First-principles data

Task: estimate the GW (G0W0@PBE) result for LiZnP in F-43m (uniaxial [001] strain of -0.5%).
Answer: theoretical band gap 1.73 eV
Measurements on unstrained LiZnP (F-43m) find a band gap of 2.04 eV (optical measurement at room temperature).

Q: What does HSE06 give for K₂Te₃ in Pnma (biaxial ε∥ = +0.75%, (001) plane) (remark: doubtful: the k-points may have missed a band edge, or a crossing of bands)?
A: The theoretical smallest direct gap is 1.587 eV.

Q: What does LDA give for CrTiCN in P4/mmm (remark: not the ground state)?
A: The lattice constant a is 2.943 Å, the lattice constant c is 4.054 Å, the density is 5.954 g/cm³, the mean distance to the nearest neighbour is 2.027 Å, the shortest distance from C to its first shell of neighbours is 2.027 Å and the longest distance from C to its first shell of neighbours is 2.081 Å.

Task: estimate the LDA result for LaCo2As2 in I4/mmm (+3% biaxial strain in the (001) plane, other dimensions held).
Answer: density of states at the Fermi level 0.652 states/eV per atom, spin polarisation near the Fermi level -13.14 %, largest spin moment on one atom 0.754 μB and mean in-plane stress, positive in tension 8.340 GPa

Task: estimate the EAM (force field) result for PdNi₂ in P-3m1 (remark: without LO-TO splitting).
Answer: top optical phonon 259 cm-1

Q: What does PET-OMat-S (machine-learned potential) give for Bi₂TiAlO₆ in Fm-3m (external pressure of 9 GPa)?
A: The volume is 11.2 Å³/atom.

Q: What does Tersoff (force field) give for hexagonal-diamond Ge in P6₃/mmc (biaxial ε∥ = -2%, (0001) plane)?
A: The energy relative to the unstrained cell is 10.83 meV/atom and the mean in-plane stress, positive in tension is -3.950 GPa.

Q: What does EAM (force field) give for AgNi in P4/mmm (uniaxial [001] strain of -2.4%)?
A: The volume is 14.5 Å³/atom.

Task: estimate the PBEsol result for ordered Ba₀.₅Ca₀.₅ZrO₃ in P4/mmm.
Answer: mean electron mass 0.49 m_e

Q: What does AM05 give for SnO2 in P6222?
A: The volume is 22.8 Å³/atom.
Experimentally, SnO2 (P42/mnm) has a volume of 11.91 Å³/atom (diffraction).

Task: estimate the PET-MAD-S 1.6 (machine-learned potential) result for InTe₃ in R3m.
Answer: energy of formation -0.04 eV/atom

Task: estimate the PBE result for Fe₅Co₃PtNi in Amm2 (biaxial ε∥ = +1%, (001) plane).
Answer: theoretical band gap 0.00 eV